| compound | space group | system | functional | remark | bulk modulus B [GPa] | measured |
|---|---|---|---|---|---|---|
| ZrO2 | P42/nmc | - | vdW-DF-cx | - | 202 | ZrO2 (P21/c): bulk modulus 159 GPa (powder, 298 K, synchrotron X-ray diffraction under hydrostatic pressure) |
| Ta5HfC3Si3 | Cm | - | SevenNet-0 (machine-learned potential) | - | 197 | - |
| ScSe | Fm-3m | on the lattice of YSe | PBE | - | 39 | - |
| Fe6PtNi | #123 | - | EAM (force field) | doubtful: it relaxed to a cell whose proportions differ from the given one's by over 8% | 193 | - |
| IrNi2Cu2 | #139 | - | PET-OMat-S (machine-learned potential) | - | 193 | - |
| HgZnSSe | #25 | - | Stillinger-Weber (force field) | - | 70 | - |
| Ag3ClBr2 | #164 | - | PBE | - | 40 | - |
| MgAg3 | #65 | - | PET-OMAD-S (machine-learned potential) | - | 89 | - |